{"formula": "Ag2N2C2SO", "sg": "Pm, no. 6", "xc": "TASK", "remark": "doubtful", "harmonic mean of the directional hole effective masses [mₑ]": 0.795}
{"formula": "RbAuF4", "sg": "P4/mmm", "xc": "SG4", "electronic DOS in a window of about ±0.2 eV centered on the Fermi energy [states/eV per atom]": 0.158}
{"formula": "LaCdPO", "sg": "R-3m, no. 166", "xc": "TASK", "harmonic mean of the directional hole effective masses [mₑ]": 0.475}
{"formula": "MgGa2SnN4", "sg": "Pmm2", "xc": "GLLB-SC", "remark": "doubtful", "harmonic mean of the directional hole effective masses [mₑ]": 1.738}
{"formula": "hexagonal tungsten disilicide", "case": "under uniaxial strain of -0.8% in the [1-100] direction", "xc": "r2SCAN", "strain energy [meV/atom]": 1.143, "uniaxial stress (tension positive) [GPa]": -3.419}
{"formula": "cadmium sulfide (CdS)", "sg": "R3m, no. 160", "observed": "CdS (wurtzite, zincblende): hole mass = 0.8 m_e (300 K)", "xc": "PBEsol", "harmonic mean of the directional hole effective masses [mₑ]": 0.319}
{"formula": "V3Fe4", "sg": "I4/mmm, no. 139", "case": "+2% (001) biaxial strain", "xc": "r2SCAN", "remark": "doubtful", "electronic DOS in a window of about ±0.2 eV centered on the Fermi energy [states/eV per atom]": 0.467, "spin polarization near the Fermi level [%]": -7.15, "largest local magnetic moment (spin contribution) [μ_B]": 2.472}
{"formula": "titanium monosulfide (TiS)", "sg": "P-6m2, no. 187", "case": "at 4 GPa", "observed": "TiS (R-3m) at ambient pressure: volume = 14.86 Å³/atom (diffraction)", "xc": "vdW-DF3-opt2", "mean atomic volume [Å^3/atom]": 14.3}
{"formula": "CoPd2AuIn2", "sg": "P-4m2, no. 115", "xc": "HSE06", "mean atomic volume [Å^3/atom]": 17.7}
{"formula": "IrSnSe4", "sg": "P2/m, no. 10", "xc": "r2SCAN+D3(BJ)", "incompressibility [GPa]": 57}
{"formula": "Mn2CrGeS6", "sg": "R3, no. 146", "xc": "SevenNet-0 (machine-learned potential)", "mean atomic volume [Å^3/atom]": 17.7}
{"formula": "Y3CoZn2", "sg": "P4/mmm, no. 123", "case": "at 3 GPa", "xc": "optPBE-vdW", "spin polarization near the Fermi level [%]": -10.53, "largest local magnetic moment (spin contribution) [μ_B]": 0.797, "spin-orbit-induced magnetic anisotropy energy (positive for an easy axis) [meV/atom]": 0.004, "E_MCA/V (easy axis positive) [MJ/m³]": 0.034, "orbital part of the moment on the most strongly magnetic element [μ_B]": 0.055}
{"formula": "sodium hydrosulfide (NaHS)", "sg": "P21/m, no. 11", "observed": "NaHS (R-3m): formation enthalpy = -56.5 kcal/mol, or -0.817 eV/atom (298 K)", "xc": "RPA@r2SCAN", "remark": "doubtful: it includes the strain energy of another functional's geometry", "formation energy [eV/atom]": -0.89}
{"formula": "Sr2Mg2ZnHg3Si4", "sg": "P1, no. 1", "xc": "PET-OMAD-S (machine-learned potential)", "remark": "doubtful", "incompressibility [GPa]": 55}
{"formula": "CaCuAuSn2", "sg": "P2/c", "xc": "r2SCAN", "a-axis lattice constant [Å]": 4.945, "lattice parameter b [Å]": 8.765, "unit-cell parameter c [Å]": 11.13, "mass per unit volume [g cm⁻³]": 7.821, "⟨d_NN⟩ [Å]": 2.739, "conventional unit cell angle β [deg]": 108.7}
{"formula": "Fe6Cu3PdNi2", "sg": "P4/mmm, no. 123", "xc": "PBEsol", "magnetic moment [μB per atom]": 1.46}